Calculated properties

Calculations on TiPtS2Se2 in P-3m1 with GFN1-xTB (tight binding) (remark: doubtful: it relaxed to a cell whose proportions differ from the given one's by over 8%) yield a DOS within ~0.4 eV of E_F of 0.916 states/eV per atom.
With RPBE, we obtain for the (100) surface of ZrO2 in P42/nmc (9.0 Å film) an electron affinity χ of 2.21 eV. When ZrO2 (phase not stated) is measured, the electron affinity is 2.07 eV.
With PET-OMat-S+D3(BJ) (machine-learned potential), we obtain for gallium(III) phosphate in I-4, #82 an average volume per atom of 14.8 Å³ per atom. As measured, GaPO4 (P3121) has a volume of 12.74 Å³/atom (293 K, diffraction).
With GGA-PBE, we obtain for the (11-20) surface of Sn2AsI in R-3m (8.5 Å film) a work function Φ of 4.18 eV.
Calculations on the (0001) corundum-type dirhodium trioxide surface (7.0-Å-thick slab) with DFT-LDA yield an electron affinity χ of 4.79 eV.
With GGA-PBE, we obtain for Li2Si in R-3m a DOS within ~0.4 eV of E_F of 0.190 states/eV per atom.
Calculations on Na2BrF in P4/mmm, #123 with vdW-DF-cx yield a S-wave velocity of the polycrystalline material of 2.480 km/s and a θ_D from elastic constants of 294.6 K.
With rigid-ion Morse (force field), we obtain for α-cristobalite silicon(IV) oxide in P41212, #92 an average volume per atom of 13.3 Å³ per atom. Experimentally, it has a volume of 14.27 Å³/atom (296 K, diffraction).